Computed values

1. MgGeTeO₆ (#163): r²SCAN+rVV10, averaged at 300 K average effective mass of holes 5.15 m₀
2. Cs2WS4 (Pnma): HSE06+D3 volume 32 Å³ per atom; vs measured: volume 33.20 Å³/atom (170 K, diffraction)
3. B20 CoSi, dilute Pt impurity: r²SCAN enthalpy of solution of Pt substituting for Si 1.33 eV, enthalpy of solution of Pt substituting for Si at the solubility limit 2.01 eV, relaxation volume of Pt on the Si site 9.2 Å³
4. Tl₂HfO₃ (#11): r²SCAN Debye sound velocity 1.37 km/s, highest acoustic velocity v_max over all propagation directions 3.28 km/s, speed of the slowest acoustic mode in its slowest direction 0.90 km/s, polycrystalline acoustic impedance 19.5 MRayl, κ_min (Cahill, 300 K) 0.35 W/m·K